Calculated properties

According to r²SCAN, Mg3Zn8In [P3m1] has a Re(ε) at 633 nm of -35 and an optical dielectric constant (imaginary part, 633 nm) of 34. According to r2SCAN shifted to the HSE06 gap, SnSiF6 [C2/c] has a threshold energy for direct absorption of 1 per micrometer of 6.38 eV, a computed E$_{onset}$ − E$_{g}$ of 0.00 eV, a threshold energy for direct absorption of 10 per micrometer of 6.67 eV, a direct absorption coefficient at 589 nm of 0.00 per μm and a limiting efficiency of a 0.5-micrometre-thick solar cell based on the direct absorption spectrum of 0.0 %. At the r2SCAN+rVV10 level, Cl$_{4}$PRb [C2/m, #12] shows a formation energy from the elements of -1.3 eV per atom. According to r2SCAN+rVV10, CaPO$_{3}$F·2H$_{2}$O [P$\bar{1}$, #2] has a pressure derivative of the band gap of 116 meV/GPa, a computed derivative of the band gap with respect to ln V of -5.07 eV, a computed V(∂E$_{g}$^dir/∂V) of -5.19 eV and an inverse volume compressibility of 43.5 GPa. According to r²SCAN, La$_{3}$Mg$_{4}$Sr [Pmmm, #47] has a formation energy from the elements of -0.1 eV per atom. According to r2SCAN+rVV10, P3N3Cl3F3 [Cmc21] has an E(VB) − E(VB−1) of 0.00 eV. At the r²SCAN level, AlPO4 [P-1] shows an average volume per atom of 20 Å3/atom. In the lab, AlPO4 (P3221) shows a volume of 12.88 Å³/atom (298 K, diffraction). According to r2SCAN+rVV10, Rb2K3TlBr6 [C2/m] has a nearest-neighbour K–Br distance of 3.26 Å, a nearest-neighbour Tl–Br distance of 3.34 Å and a nearest-neighbour Rb–Br distance of 3.37 Å. According to r²SCAN, LaNi$_{2}$Rh [R$\bar{3}$m, #166] has a net magnetization of 0.2 μB per atom. At the r2SCAN+rVV10 level, 2H-molybdenum sulfoselenide shows an elastic shear modulus of 37.6 GPa, a modulus of elasticity of 91.8 GPa, a Poisson's ratio σ of 0.22, a mass density of 5.95 g/cm³, an inverse volume compressibility of 40.7 GPa and an A^U of 4.5. According to r²SCAN, cubic double perovskite IrO$_{6}$Sr$_{2}$Y has a saturation magnetisation μ_0M_s of 0.17 T and a spin polarization at the Fermi level of -100 %. According to r2SCAN+rVV10, BaPdSbSn [Cmcm, #63] has an abs. cross section per particle volume (small sphere in water, 400–700 nm) of 24 μm²/μm³ and an abs. cross section per particle volume (small sphere in water, 700–1350 nm) of 7.4 μm²/μm³. At the r2SCAN+U+rVV10 level, Br$_{6}$NiSr$_{2}$ [P2$_{1}$/c, #14] shows an energy above hull (E$_{hull}$) of 5 meV/atom and a mass density of 4.64 g/cm³. According to r2SCAN+rVV10, NaTe$_{6}$Tl$_{3}$U$_{2}$ [C2/m, #12] has a ⟨V$_{Bader}$⟩(Na) of 10.2 Å^3, a ⟨V$_{Bader}$⟩(Tl) of 32.3 Å^3, a ⟨V$_{Bader}$⟩(U) of 23.1 Å^3 and a ⟨V$_{Bader}$⟩(Te) of 44.0 Å^3. At the r²SCAN level, Ge$_{6}$V$_{6}$Zr [P6/mmm, #191] shows a nearest-neighbour V–Ge distance of 2.57 Å and a nearest-neighbour Zr–Ge distance of 2.84 Å. At the r²SCAN level, AlAuCr$_{4}$S$_{8}$ [F$\bar{4}$3m, #216] shows an energy above hull (E$_{hull}$) of 12 meV/atom, an E$_{coh}$ of 4.18 eV per atom, a mass density of 4.49 g/cm³ and a formation energy per atom including spin-orbit coupling of -0.994 eV per atom.